Calculated properties

compound, space group, case, theory, result, measured
KBF4, I-42m, -, r2SCAN, cell volume per atom 15.3 Å^3/atom, KBF4 (Pnma): volume 13.97 Å³/atom (diffraction)
rhombohedral double perovskite TaBiBa2O6, -, "gap: HSE06, wavelength: 589, thickness: 500", HSE06 (with PBE's spin-orbit coupling added), computed direct–fundamental bandgap difference ΔEg with spin-orbit coupling (SOC) 0.03 eV, -
Al2CoLi, No. 225, -, PBEsol, computed electronic band gap 0.00 eV, -
barium metatitanate, No. 99, -, PBEsol, ΔEf -3.22 eV/atom, BaTiO3 (α): formation enthalpy -1651.8 kJ/mol (298 K)